formula	space group	case	method	remark	result	expt.
Sr3RuO5	P4/mbm	-	r2SCAN meta-GGA	the magnetic order is undecided	magnetic moment 0.2 μB per atom	-
TiFe₂	P6₃/mmc	-	PBEsol+DMFT at 600 K with a fixed double counting	-	magnetic ions' share of the states at the poorer edge of the gap by DMFT, taken as 0 if there is no gap or a wide band sets it 0.00 %	-
ordered Mg₀.₅Zn₀.₅S	Pna2₁	-	r²SCANh	-	formation energy -1.3 eV per atom	-
TiB₄	Immm	-	r2SCAN meta-GGA	-	bulk modulus 228 GPa	-
Ca₅VP₄	C2/m	-	r2SCAN meta-GGA	-	density 2.61 g/cm³; energy above competing phases 77 meV/atom; cohesive energy 4.06 eV/atom; states at Fermi level 0.12 per eV per atom	-
ordered Cd₀.₅Zn₀.₅GeAsP	C2	-	HSE06 hybrid DFT	-	computed band gap 1.4 eV	-
BaCa2MnPHF4	R3m	(01-15) surface	r2SCAN meta-GGA	may be polar	surface energy 0.6 J/m²	-
CaCuO₂	Cmcm	-	r²SCAN+U	-	bulk modulus 116 GPa	CaCuO2 (P4/mmm): bulk modulus 96 GPa
Sc₅C₃As	C2/m	-	r2SCAN meta-GGA	-	volume 15 Å³ per atom	-
Zr₂SbON₃	P3̄m1	-	diffusion Monte Carlo on cohesion (with LDA's fixed nodes)	-	cohesive energy by diffusion Monte Carlo 5.90 eV per atom	-
NdNiO2	P4/mmm	-	DFT (PBEsol)	-	bulk modulus 172 GPa	-
LiFe₂Pd₃Al₆	P3̄m1	-	r2SCAN meta-GGA	-	bulk modulus 131 GPa	-
Ru₂Cu₄Si	C2/m	-	r2SCAN meta-GGA	-	density 9.46 g/cm³; energy above competing phases 54 meV/atom; cohesive energy 4.83 eV/atom; states at Fermi level 0.36 per eV per atom	-
SrCa5Mn2As2F10	R-3m	-	r²SCAN+U	-	magnetic moment 0.0 μB per atom	-
Sr₂MgAlN₃	P2₁	-	r2SCAN meta-GGA	-	magnetic moment 0.0 μB per atom	-
AgSbTe	P-3m1	-	r²SCAN+rVV10	-	volume 28 Å³ per atom	-
CrRhO₃	R3c	-	r²SCAN+U	-	largest atomic moment 2.42 μB; magnetisation 0.69 T; lead of parallel spins over the best other order 6.2 meV per magnetic atom	-
SiTe₂ (silicon ditelluride)	I4̄2d	-	r²SCAN+rVV10	-	formation energy -0.1 eV per atom	-
Sr₃MnO₄	Pmn2₁	-	HSE06 hybrid DFT	-	computed least direct gap 2.58 eV	-
TaMnFe₂OsGe	Cmc2₁	(100)-oriented surface	r²SCAN+rVV10	-	surface energy 2.6 J/m²	-
LaOs₃O₉	P3̄c1	-	HSE06 hybrid DFT	-	magnetic moment 0.0 μB per atom	-
Fe₄GaSb₃	P6₃/mmc	-	r2SCAN meta-GGA	-	density 7.67 g/cm³; cohesive energy 3.52 eV/atom; states at Fermi level 0.543 per eV per atom	-
Zr3O	R-3c	-	r2SCAN meta-GGA	-	shear modulus 65 GPa; Young's modulus 168 GPa	-
CaSn₂	R3̄m	-	r2SCAN meta-GGA	-	density 4.88 g/cm³; energy above competing phases -48 meV/atom; cohesive energy 3.42 eV/atom; states at Fermi level 0.17 per eV per atom	-